First-principles data

Compound & Symmetry & Case & Method & Remark & Volume per atom [Å3/atom] & measured \\
\hline
YCa & Pm-3m & - & vdW-DF-cx & - & 34 & - \\
cubic strontium tin oxide & - & -1% uniaxial strain along [001] & rigid-ion Morse (force field) & - & 13 & unstrained SrSnO3 (Pnma): volume 13.07 Å³/atom (diffraction) \\
ordered Sc0.75Al0.25N & Cmmm & - & DFT-PBEsol & - & 11 & - \\
AgZr2 & Fmmm & - & DFT-PBE & - & 21 & AgZr2 (I4/mmm): volume 21.08 Å³/atom (diffraction) \\
NbWO4 & Cmmm & -1% uniaxial strain along [010] & DFT (LDA) & - & 11 & - \\
ordered Cd0.75Zn0.25Se0.5Te0.5 & P3m1 & -1.5% uniaxial strain along [0001] & DFT-PBE & - & 31 & - \\
ScB3N4 & Pmm2 & - & rev-vdW-DF2 & - & 11 & - \\
ordered Sn0.5Si2Ge1.5C & Cm & - & DFT (r2SCAN) & - & 18 & - \\
B2 W0.5Mo0.5 & - & -1.5% uniaxial strain along [111] & DFT (r2SCAN) & - & 16 & - \\
rhombohedral elemental antimony & - & +2% biaxial strain in the (0001) plane & MACE-MPA-0 (machine-learned potential) & - & 33 & unstrained Sb (R-3m): volume 30.20 Å³/atom (diffraction) \\
CuLi2Sb & F-43m & +1% biaxial strain in the (001) plane & revPBE & - & 17 & - \\
RhMnLiO4 & Imma & - & DFT-PBEsol & - & 10 & - \\
Ge3C & P63mc & - & GFN1-xTB (tight binding) & - & 19 & - \\
BC8 elemental silicon & - & +3% biaxial strain in the (001) plane & PET-MAD-S 1.6 (machine-learned potential) & - & 19 & unstrained Si (Ia-3): volume 18.26 Å³/atom (diffraction) \\
PtHgSi & F-43m & - & DFT (r2SCAN) & - & 20 & - \\
CsCl-type ZrCu & - & - & EAM (force field) & - & 16 & - \\
SrNa2GeI6 & P4/mmm & at 1.5 GPa & DFT-PBE & - & 44 & - \\
AlB3N4 & Pmm2 & at 4 GPa & CHGNet 0.3.0+D3(BJ) (machine-learned potential) & - & 9 & - \\
SrC2N2S2 & C2/c & -1% biaxial strain in the (001) plane & PET-OMAD-S (machine-learned potential) & - & 18 & unstrained SrC2N2S2 (C2/c): volume 19.12 Å³/atom (diffraction) \\
La2S2Te & I4/mmm & at 2 GPa & SevenNet-0 (machine-learned potential) & - & 29 & - \\
Mo4IrPt2Ag & Pmm2 & -0.75% biaxial strain in the (001) plane & DFT (LDA) & - & 15 & - \\
ZnFe5O8 & F-43m & +0.5% uniaxial strain along [111] & DFT-PBEsol & not the ground state & 9 & - \\
GdSc & Pm-3m & - & SevenNet-0 (machine-learned potential) & not the ground state & 28 & - \\
PtCo3Si4 & R3 & - & DFT-PBEsol & - & 11 & - \\